We ran DFT (PBEsol) on As4 Hf1 Ni8 Zr1 in Cmmm ((100) in-plane biaxial strain of -2%) and found that its DOS within ~0.4 eV of E_F is 0.702 states/eV per atom, its elastic strain energy is 10.67 meV/atom and its average in-plane stress (tensile positive) is -6.659 GPa.
We ran rSCAN on Ge4 Pb7 Sn1 in P3m1 and found that its DOS within ~0.4 eV of E_F is 0.521 states/eV per atom.
We ran DFT-LDA on Ag3 Br1 Cl2 Te6 in P1 (P = 6 GPa) (remark: doubtful: the average over energy may be far from the value at the Fermi level itself, and can even change the other way) and found that its DOS within ~0.4 eV of E_F is 0.242 states/eV per atom.
We ran HSE03 on Al1 Au2 Cu1 Te4 in Aem2 (P = 1.5 GPa) and found that its DOS within ~0.4 eV of E_F is 0.468 states/eV per atom.
When Au3 In4 Mg2 Sr2 Zn1 in Cm is calculated with MS-B86bl, the DOS within ~0.4 eV of E_F is 0.362 states/eV per atom.
We ran DFT (PBEsol) on Co2 Cu1 Nb1 Ti1 in P42/mnm and found that its DOS within ~0.4 eV of E_F is 0.874 states/eV per atom, its isotropic shear modulus μ (Hill approximation) is 57.44 GPa, its VRH Young's modulus is 156.8 GPa, its highest Γ-point phonon frequency of the simulation cell is 310.3 1/cm, its configurational energy (Pmc21 ordering taken as zero) is 0.049 meV/atom and its ν_H is 0.364.
When CsUAuTe3 in Cmcm is calculated with DFT (PBEsol), the DOS within ~0.4 eV of E_F is 1.059 states/eV per atom and the spin polarization ratio near the Fermi energy is 98.96 %.
When Al2 Cu12 Li1 Mg1 in Imm2 is calculated with r2SCAN meta-GGA, the DOS within ~0.4 eV of E_F is 0.252 states/eV per atom.
When Al5 Co1 Ru5 Ta1 in I-4m2 is calculated with DFT (PBEsol), the DOS within ~0.4 eV of E_F is 0.587 states/eV per atom.
We ran DFT (PBEsol) on Si4 Ta1 Ti1 in P2/c ((100) in-plane biaxial strain of +1.5%) and found that its DOS within ~0.4 eV of E_F is 0.302 states/eV per atom, its elastic strain energy is 7.246 meV/atom and its average in-plane stress (tensile positive) is 5.333 GPa.
We ran r²SCAN+D3(BJ) on Pt2 S10 Sn2 V1 in P-3m1 (cell parameters taken from VSn2Pt2Se10) and found that its DOS within ~0.4 eV of E_F is 0.238 states/eV per atom, its spin polarization ratio near the Fermi energy is 73.33 % and its maximum local spin moment is 1.643 μB.
We ran DFT (PBEsol) on Ni2 Pt7 in P-31m (↑↓↑↓ spin stacking of (0001) planes) and found that its DOS within ~0.4 eV of E_F is 1.543 states/eV per atom, its maximum local spin moment is 0.723 μB and its total energy relative to the FM-initialised calculation is 24.17 meV per Ni atom.
When BaAg2 in Cmmm is calculated with rVV10, the DOS within ~0.4 eV of E_F is 0.440 states/eV per atom.
We ran DFT (PBEsol) on Fe1 Mn1 Si2 Y1 in F222 (P = 12 GPa) and found that its DOS within ~0.4 eV of E_F is 0.735 states/eV per atom, its spin polarization ratio near the Fermi energy is -32.75 % and its maximum local spin moment is 1.664 μB.
When Si5 Sn1 in P3m1 is calculated with r2SCAN meta-GGA, the DOS within ~0.4 eV of E_F is 0.081 states/eV per atom.
When Hf2MnPt9 in P4/mmm (no spin) is calculated with HSE06 hybrid DFT, the DOS within ~0.4 eV of E_F is 0.291 states/eV per atom.
When Co1 N5 Zr4 in I4/m (↑↓↑↓ spin stacking of (101) planes) is calculated with HISS, the DOS within ~0.4 eV of E_F is 0.170 states/eV per atom and the maximum local spin moment is 2.072 μB.
When Ga7 Ge5 in Cm is calculated with r²SCAN+rVV10, the DOS within ~0.4 eV of E_F is 0.416 states/eV per atom.
We ran HISS on As1 P2 Sb5 Ti8 in Fmm2 and found that its DOS within ~0.4 eV of E_F is 0.466 states/eV per atom.
We ran BLYP on rhombohedral B13C2 and found that its DOS within ~0.4 eV of E_F is 0.236 states/eV per atom.
We ran DFT (PBEsol) on CoNi5S8 in F-43m (+1.6% uniaxial strain along [110]) and found that its DOS within ~0.4 eV of E_F is 0.580 states/eV per atom, its elastic strain energy is 1.534 meV/atom and its uniaxial stress (+ tensile, − compressive) is 2.190 GPa.
When Cu1 K1 S3 U1 in Cmcm (uniaxial [001] strain of +0.5%) is calculated with DFT (PBEsol), the DOS within ~0.4 eV of E_F is 0.955 states/eV per atom, the spin polarization ratio near the Fermi energy is 97.17 %, the maximum local spin moment is 1.777 μB, the elastic strain energy is 0.195 meV/atom and the uniaxial stress (+ tensile, − compressive) is 0.551 GPa.
When HfPd9Si2 in P4/mmm is calculated with DFT-LDA, the DOS within ~0.4 eV of E_F is 0.371 states/eV per atom.
When Ag1 K2 S6 Yb3 in C2/m is calculated with HSE06 hybrid DFT (remark: doubtful: a missing or small moment may come from starting with too little spin, or none), the DOS within ~0.4 eV of E_F is 0.594 states/eV per atom.
We ran HSE06 hybrid DFT on Ir6 Pd1 Pt1 Si4 in Pm and found that its DOS within ~0.4 eV of E_F is 0.348 states/eV per atom.
We ran r2SCAN meta-GGA on C4 Mo1 Nb2 Ta1 in P-1 (P-1 configuration) (remark: doubtful: the cells may differ in a second way, such as a distortion that only some of them made, so their differences needn't come from the stated change) and found that its DOS within ~0.4 eV of E_F is 0.287 states/eV per atom and its configurational energy (C2/m ordering taken as zero) is -7.053 meV/atom.
We ran DFT-LDA on Cu1 Mn4 Te8 in F-43m and found that its DOS within ~0.4 eV of E_F is 0.727 states/eV per atom, its spin polarization ratio near the Fermi energy is -0.61 % and its maximum local spin moment is 3.157 μB.
We ran HSE06 hybrid DFT on Tl2YBiS4 in Cmmm (P2/m order with 62% unlike pairs) and found that its DOS within ~0.4 eV of E_F is 0.279 states/eV per atom.
When oxyvanite (V3O5) (P = 5 GPa) is calculated with DFT (PBEsol), the DOS within ~0.4 eV of E_F is 0.650 states/eV per atom, the spin polarization ratio near the Fermi energy is 71.29 % and the maximum local spin moment is 1.559 μB. As measured, V3O5 (P2/c) at ambient pressure has an ordered moment of 1.05 μB (for V, 1.5 K, neutron powder diffraction).
We ran r2SCAN meta-GGA on CoFeBi2O8 in Cmmm (remark: doubtful) and found that its DOS within ~0.4 eV of E_F is 0.210 states/eV per atom, its spin polarization ratio near the Fermi energy is -12.66 % and its maximum local spin moment is 2.211 μB.
We ran HSE06 hybrid DFT on Sb1 Sc4 Te3 in P2/c and found that its DOS within ~0.4 eV of E_F is 0.490 states/eV per atom.
We ran SCAN on Al1 Pt9 Sn2 in P4/mmm and found that its DOS within ~0.4 eV of E_F is 0.373 states/eV per atom.